DFT results

Compound, Space group, Case, Method, Volume [A^3/atom], experiment
MoRuNi2, I4/mmm, -, PET-OMat-S (machine-learned potential), 12.7, -
hcp Re, P63/mmc, -, SG4, 14.6, volume = 14.71 Å³/atom (diffraction)
KNa2AuSe2, Pnnm, -, r²SCAN, 26.8, -
KLaSn2O6, C2/m, -, TM, 18.8, -
BSb, P42/mnm, -, PET-OMat-S (machine-learned potential), 19.4, -
Ag2InGaO4, Pmma, -, GGA-PBEsol, 13.2, -
GaAl3P2As2, Pmm2, at a pressure of 3 GPa, r²SCAN, 20.9, -
VTaGe4, P-1, -, PET-MAD-S 1.6 (machine-learned potential), 15.2, -
Mg2CuGaSe4, I-42m, +1.6% [110] uniaxial strain, r²SCAN, 24.2, -
SnGe2C, R3m, -, r²SCAN, 19.4, -
Cd3ZnTe4, P-43m, -, r²SCAN, 33.5, -
InGa3AsSb3, Cm, -, MACE-MPA-0 (machine-learned potential), 24.2, -
MgTe, Fm-3m, +1.5% biaxial strain in the (001) plane, PET-OMat-S (machine-learned potential), 27.2, unstrained MgTe (P63mc): volume = 32.42 Å³/atom (diffraction)
NbRu4Zn2Ge, P4/mmm, -, PET-OMat-S (machine-learned potential), 14.3, -
Zn8SeTe7, P-4m2, -, GGA-PBEsol, 27.2, -
Y3Sb2Se, C2/m, -, LDA, 26.2, -
In3Sn2PbSb3, R3, -, r2SCAN-L, 30.3, -
ZnHgS2, Pmn21, -0.75% equibiaxial strain in (001), HSE, 23.8, -
HfTaGa, Fmmm, -, r2SCAN+SOC, 17.9, -
KHBr2, R-3m, -, GGA-PBEsol, 35.9, -
Cd4Se3Te, R-3m, -, HSE, 24.2, -
CaRhSiN, P4/nmm, -, r²SCAN, 15.6, -
HfTa2C2, Immm, -, WC, 13.6, -
Al2PBi, I-42d, -1.5% [001] uniaxial strain, PET-OMat-S (machine-learned potential), 26.1, -
ZrSnO4, Cmmm, at a pressure of 8 GPa, GGA-PBEsol, 12.0, -
Rb2Li2Cd2Se3S, C2, -, GGA-PBEsol, 25.5, -
Cd4Se2STe, Pm, -, PET-OMat-S (machine-learned potential), 30.4, -
LaFeC, P4/nmm, -, PET-OMat-S (machine-learned potential), 17.2, -
La2S3, C2/c, -, r2SCAN+D3(BJ), 31.0, La2S3 (Pnma): volume = 25.78 Å³/atom (diffraction)
CsRbPb2F6, Pm, -, HSE, 26.2, -
Hf2N2S, P-3m1, +1.5% [0001] uniaxial strain, vdW-DF-cx, 14.2, -
ZrNi2Si2, I4/mmm, -, HSEsol, 13.2, volume = 13.61 Å³/atom (diffraction)